Simulation summary

InSc5N6 [Cm]; DFT-r2SCAN; directionally averaged hole effective mass (harmonic mean) 0.457 mₑ
Fe2Se3O9 [P63/m]; DFT-r2SCAN (remark: not the ground state); largest local spin magnetic moment μ_spin 4.116 Bohr magnetons
Ti [Fm-3m]; DFT-PBE; a 4.105 Å; mass density 4.598 g/cm³; ⟨d_NN⟩ 2.902 Å [measured: Ti (fcc, Fm-3m): a = 4.02 Å (film, nanostructure, nanocrystalline, initial growth stage, ion-beam sputtered); Ti (phase not stated): density 4510 kg/m³ (100 K)]
yttrium aluminum germanide YAlGe [Cmcm]; MACE-MPA-0 (machine-learned potential); enthalpy of formation -0.67 eV per atom
Zn2AsBr [R3m], uniaxial strain ∥ [11-20]: +2.25%, transverse dimensions constant; DFT (LDA); ⟨d_NN⟩ 2.398 Å; shortest Zn–neighbor distance in the first coordination shell 2.314 Å; longest Zn–neighbour distance in the first coordination sphere 2.371 Å
terbium manganese silicide Tb4Mn7Si6 [Im-3m]; DFT-PBE; enthalpy of formation -0.41 eV per atom
Fe [Fm-3m]; WC (remark: doubtful); total magnetic moment per atom 0.00 μB per atom [measured: Fe (Im-3m): saturation moment per atom 2.2 μB (bulk)]
GaSc2BN4 [Pm]; DFT-PBE; directionally averaged hole effective mass (harmonic mean) 1.210 mₑ
copper indium chloride CuInCl4 [R-3m]; DFT-PBE (remark: doubtful); directionally averaged hole effective mass (harmonic mean) 3.287 mₑ
GeGa2Te4 [R-3m], uniaxial strain ∥ [0001]: +3%, transverse dimensions constant; rev-vdW-DF2; ⟨d_NN⟩ 2.819 Å; shortest Ga–neighbor distance in the first coordination shell 2.742 Å; longest Ga–neighbour distance in the first coordination sphere 3.084 Å
CsCl-type TiAu; DFT-PBEsol (remark: doubtful); total magnetic moment per atom 0.34 μB per atom
antiperovskite Ca3SbN; DFT-PBEsol; computed smallest direct gap 0.329 eV
C2Si [P3m1], -1.2% biaxial strain in the (0001) plane; CHGNet 0.3.0 (machine-learned potential); wavenumber of the lowest-lying optical phonon at the Brillouin zone centre (negative if imaginary) 180.7 cm-1
Ni3TeO6 [R3]; DFT-PBE; largest local spin magnetic moment μ_spin 1.577 Bohr magnetons [measured: ordered moment 1.93 μB (for Ni, 1.5 K, neutron powder diffraction)]
VNiSi4 [R-3m]; PET-OMat-S (machine-learned potential); isotropic shear modulus μ (Hill approximation) 59.47 GPa; Young's modulus E in the Hill approximation 155.1 GPa; elastic stiffness constant C11 190.1 GPa; elastic stiffness constant C12 115.6 GPa; elastic stiffness constant C13 83.87 GPa; elastic stiffness constant C33 242.8 GPa
BaCaMg4P4 [P2/m], +3% biaxial strain in the (100) plane; DFT-r2SCAN; directionally averaged hole effective mass (harmonic mean) 0.380 mₑ; avg. in-plane stress (+ = tension) 3.507 GPa